First-principles data

formula & space group & system & functional & remark & result & lab value \\
\hline
manganese(II) perrhenate (MnRe2O8) & P-3m1, no. 164 & (0001)-plane biaxial strain: +1.5%, cell clamped out of plane & OFR2 & not the ground state & net spin moment 0.45 μ_B/atom & - \\
SrIrNi & Imma, no. 74 & uniaxial strain ε = -1.6% along [100] & DFT-HSE06 & - & calculated electronic band gap 0.00 eV & - \\
La2Sn2Ge & Cmcm, no. 63 & - & MACE-MPA-0 (machine-learned potential) & - & V/N 29.3 Å³/atom & - \\
BaAlAsPO8 & P3m1, no. 156 & +5.4% shear deformation between [1-100] and [0001] & DFT-HSE06 & - & mean density of states in a window of roughly ±0.4 eV centred on EF 0.387 states/eV per atom; energy relative to the unstrained structure 1.506 meV/atom; shear stress 1.029 GPa & - \\
LaPt & P6_3/mmc, no. 194 & - & PET-OMat-S (machine-learned potential) & - & heat of formation -1.12 eV atom⁻¹ & LaPt (Cmcm): formation enthalpy -199 kJ/mol, or -1.03 eV/atom (298 K, high temperature calorimetry) \\
Li2SiO3 & Cmc21 & +3.6% uniaxial strain along [010] & rigid-ion Morse (force field) & - & energy relative to the unstrained structure 3.995 meV/atom; σ (uniaxial, tension positive) 3.550 GPa & - \\
barium titanium sulfide (BaTiS3) & P4mm, no. 99 & - & DFT-PBEsol & - & V/N 21.6 Å³/atom & BaTiS3 (P63/mmc): volume 22.92 Å³/atom (diffraction) \\
VMnFeZn & F-43m & - & MS-PBEl & doubtful & heat of formation -0.08 eV atom⁻¹ & - \\
barium dititanate (BaTi2O5) & Pnma, no. 62 & - & DFT-r2SCAN & - & unit-cell edge length a 10.28 Å; unit-cell edge length b 3.925 Å; lattice parameter c 10.93 Å; D_calc 4.716 g/cc; avg. NN distance rNN 1.944 Å; minimum first-shell distance around O 1.748 Å & a = 10.238, b = 3.927, c = 10.928 Å (diffraction, on the paper's own axes); BaTi2O5 (monoclinic, C2): density 5.2 g/cm³ (single crystal) \\
carbon disulfide (CS2) & P4_2/mnm, no. 136 & - & rVV10 & - & V/N 25.6 Å³/atom & - \\
Eu2Zn2GeSn & P-6m2 & - & DFT-r2SCAN & doubtful: it relaxed to a cell whose proportions differ from the given one's by over 8% & mean density of states in a window of roughly ±0.2 eV centred on EF 0.978 states/eV per atom; spin polarization near the Fermi level 94.94 %; G_VRH 35.43 GPa; Hill-averaged Young's modulus 85.62 GPa; second-order elastic constant C11 123.5 GPa; second-order elastic constant C12 27.76 GPa & - \\
Al5PSb4 & R3m, no. 160 & - & DFT-r2SCAN & - & V/N 27.6 Å³/atom & - \\